First-principles data

GaInP2 (#31), (001) biaxial strain, ε∥ = -2.25%, ε⊥ = 0 by DFT (PBE) (remark: doubtful) => static permittivity 13.2
Nb3HfN4 (#44) by PET-OMat-S (machine-learned potential) => volume 11.1 Å³/atom
trigonal Mg3Sb2, under uniaxial strain of -1.6% in the [0001] direction by DFT (PBEsol) => volume 25.6 Å³/atom; vs observed: unstrained Mg3Sb2 (P-3m1): volume 26.18 Å³/atom (diffraction)
CdAsTe3 (#12) by RPBE+D3 (remark: doubtful: it includes the strain energy of another functional's geometry) => energy of formation -0.05 eV/atom
AgCuIrRu (#99) by DFT (PBEsol) => resistivity times mean free path, ρλ (in the basal plane) 8.205 10⁻¹⁶ Ω m², resistivity times mean free path, ρλ (along c) 17.06 10⁻¹⁶ Ω m²
δ2-MoN, under uniaxial strain of -4.5% in the [1-100] direction by DFT (PBE) (remark: without LO-TO splitting) => top optical phonon 624 cm-1
TiNiSi2 (P4/mmm), +3% biaxial strain in the (001) plane by PET-OMat-S (machine-learned potential) (remark: without LO-TO splitting) => top optical phonon 386 cm-1
FeCo2Pd5 (Pm) by DFT (PBEsol) => density of states within about 0.2 eV of the Fermi level 0.922 states/eV per atom, spin polarisation near the Fermi level -66.10 %, largest spin moment on one atom 2.990 μB
ZnCdMg2S4 (#121), +1.2% isotropic strain within the (001) plane by DFT (PBE) => energy relative to the unstrained cell 1.087 meV/atom, mean in-plane stress, positive in tension 0.676 GPa
ε-InSe by PET-MAD-S 1.6+D3(BJ) (machine-learned potential) => elastic constant C44 9.45 GPa
Zr2CN (#123), under uniaxial strain of +2.25% in the [100] direction, other dimensions fixed by DFT (PBEsol) => mean distance to the nearest neighbour 2.304 Å, shortest distance from Zr to its first shell of neighbours 2.304 Å, longest distance from Zr to its first shell of neighbours 2.332 Å
TiZrPb2O6 (#99), +2.4% isotropic strain within the (001) plane by CHGNet 0.3.0 (machine-learned potential) => energy relative to the unstrained cell 4.608 meV/atom, mean in-plane stress, positive in tension 1.513 GPa
Ag2H (P-3m1) by SevenNet-0 (machine-learned potential) => energy of formation 0.13 eV/atom
Ge2SSe, free-standing 2D crystal, -1% in-plane biaxial strain by HSE06@PBE => electron affinity 3.09 eV
Pb4S3Se (#13) by RPBE (remark: doubtful) => mean electron mass 0.15 m_e
In4S3Se3 (#10) by PBEsol+D3(BJ) (remark: doubtful: it includes the strain energy of another functional's geometry) => energy of formation -0.55 eV/atom
Ga2PAs (F-43m) by revPBE+D3 => energy relative to the R3m order -0.003 meV/atom
Zr2HfPb3Se9 (#156), 4 GPa by DFT (PBEsol) => volume 27.1 Å³/atom
TiTa5C6 (#65) by WC (remark: doubtful) => density of states within about 0.4 eV of the Fermi level 0.305 states/eV per atom
AlGaCu2O4 (#164) by HSE06 hybrid DFT => calculated band gap 2.87 eV; vs observed: CuAl0.5Ga0.5O2 (alloy, R-3m): band gap 2.84 eV (optical absorption)
MoIn2O6 (#136) by r2SCAN meta-GGA => elastic Debye temperature 496.6 K
Ge2SbAuTe5 (#156), (0001) biaxial strain, ε∥ = +2%, ε⊥ = 0 by DFT (PBE) => density of states within about 0.2 eV of the Fermi level 0.696 states/eV per atom, energy relative to the unstrained cell 7.030 meV/atom, mean in-plane stress, positive in tension 1.915 GPa
InGa2AlO6 (R3), +0.5% uniaxial strain along [1-100] by r2SCAN meta-GGA => energy relative to the unstrained cell 0.217 meV/atom, uniaxial stress, positive in tension 1.442 GPa
Ga6ZnSiN8 (#111) by AM05 (remark: doubtful: it includes the strain energy of another functional's geometry) => energy of formation -0.69 eV/atom